According to GGA-PBEsol, intermetallic Mg5InGa [P4/mmm] has a volume of 22 Å³ per atom. According to r²SCAN, yttrium tungsten ruthenium boride (Y2WRuB4) [Pmn21] has a volume of 13 Å³ per atom. At the r2SCAN+rVV10 level, Zr2CTe2 [P-3m1] shows a volume of 22 Å³ per atom. At the GGA-PBE level, intermetallic LuZn2In2 [I4/mmm] shows a volume of 21 Å³ per atom. At the r2SCAN+rVV10 level, Cs2HF [P4/mmm] shows a volume of 25 Å³ per atom. At the r2SCAN+rVV10 level, CrCl3 [P63/mcm] shows a volume of 23 Å³ per atom. As measured, CrCl3 (P3212) has a volume of 22.60 Å³/atom (diffraction). At the r²SCAN level, hafnium niobium hydride (Hf2Nb3H3) [P4/nmm] shows a volume of 13 Å³ per atom. According to r²SCAN, intermetallic Sr2NiGa [Cmcm] has a volume of 33 Å³ per atom.